Simulation summary

Formula & Symmetry & System & Theory & Remark & Mean electron mass [m_e] & measured \\
\hline
Sr6TeS4Se & #12 & at 0.5 gigapascals & r2SCAN & doubtful & 0.41 & - \\
C6FI2N3O6 & #5 & at 1 gigapascals & HISS & doubtful & 6.45 & - \\
Ba3ZrHf2O9 & #123 & at 3 gigapascals & optB88-vdW & - & 0.50 & - \\
C14H22CuN4 & #2 & at 0.5 gigapascals & r2SCAN+D3(BJ)-ATM & doubtful: the cell isn't fully relaxed & 4.77 & - \\
Bi2O2Se & I4/mmm & - & LAK & - & 0.20 & electron mass = 0.37 m_e (along c) \\
BeMg2Te3 & #36 & - & r2SCAN & doubtful & 0.44 & - \\
Na2InBiI6 & R3 & -1% biaxial strain in the (0001) plane & LDA & doubtful & 0.57 & - \\
C8H7NO2 & #4 & - & rVV10 & doubtful & 4.07 & - \\
PbFBr & - & sheet, on the lattice of PbFI & LDA & - & 0.49 & - \\
CH4N2S & P21212 & at 0.5 GPa & r2SCAN+rVV10 & - & 1.13 & - \\
Ga4SiC4 & #186 & +1.5% equibiaxial strain in (0001) & GLLB-SC & - & 0.27 & - \\
SrAl2As2 & #166 & - & r2SCAN+rVV10 & - & 0.33 & - \\
Cs2AgRhF6 & Fm-3m & - & HLE17 & - & 1.36 & - \\
ordered In0.8Al0.2P0.8As0.2 & #160 & -2% equibiaxial strain in (11-20) & r2SCAN & - & 0.10 & - \\
SrO2 & Pnma & at 10 GPa & rMS-RPBEl & - & 1.25 & - \\
Pb2Mg6Se4Te3S & Fmm2 & - & r2SCAN & - & 0.39 & - \\
Li2MnSiSe4 & #121 & - & r2SCAN & - & 1.48 & - \\
CsCaP & #129 & - & PBEsol & - & 0.52 & - \\
BaSrHfS4 & #65 & +0.5% equibiaxial strain in (001) & vdW-DF3-opt2 & doubtful & 0.25 & - \\
Sr2Ca2AsBiO & I4mm & -3% biaxial strain in the (110) plane & PBEsol & - & 0.16 & - \\
Li5NCl2 & #71 & - & PBEsol & - & 0.43 & - \\
K4Cu2AsSb & Amm2 & -2% uniaxial strain along [100] & r2SCAN & - & 0.39 & - \\
RbHg2ScTe4 & #23 & sheared by +2.25% between the [010] and [100] axes & sX-LDA & - & 0.45 & - \\
C16H4F10N4 & #2 & at 1 gigapascals & rVV10 & - & 2.83 & - \\